Simulation summary

| Formula | Symmetry | Case | Functional | Remark | Result | experiment |
|---|---|---|---|---|---|---|
| In3GaTe2Se2 | #160 | - | HLE17 | - | theoretical smallest direct gap 0.389 eV | - |
| Sn3HfS3Se5 | #156 | - | hybrid DFT (HSE06) | - | theoretical smallest direct gap 1.824 eV | - |
| chalcopyrite CdSiAs2 | - | at a pressure of 2 GPa | SCAN+rVV10 | - | theoretical smallest direct gap 1.243 eV | CdSiAs2 (I-42d) at ambient pressure: band gap = 1.6 eV |
| V2Se5 | #59 | - | HSE06+D3(BJ) | - | theoretical smallest direct gap 1.117 eV; hole mass (harmonic mean over directions) 0.755 m_e | - |
| SrSn2Se3 | #71 | - | HLE17 | - | theoretical smallest direct gap 1.466 eV | - |
| Ag2ZnGa2S5 | #8 | -1.5% (001) biaxial strain, out-of-plane dimension fixed | hybrid DFT (HSE06) | - | theoretical smallest direct gap 1.810 eV | - |
| Cd2Hg4S3Se3 | #8 | (100) biaxial strain, ε = -0.8% | DFT (r2SCAN) | doubtful: the gap is so narrow that the bands may be crossed or inverted | theoretical smallest direct gap 0.024 eV | - |
| Ge2Bi2Te5 | #8 | +1.6% (100) biaxial strain, out-of-plane dimension fixed | DFT (LDA) | - | theoretical smallest direct gap 0.318 eV | - |
| GaNF | C2/m | - | hybrid DFT (HSE06) | - | theoretical smallest direct gap 4.090 eV | - |
| BaC2 | #12 | in the CaC2 lattice | hybrid DFT (HSE06) | - | theoretical smallest direct gap 2.394 eV; hole mass (harmonic mean over directions) 1.229 m_e | - |
| NaCuCdS2 | #156 | - | DSH | - | theoretical smallest direct gap 1.888 eV | - |
| Al4PBiSb2 | #121 | - | DFT (r2SCAN) | - | theoretical smallest direct gap 0.988 eV | - |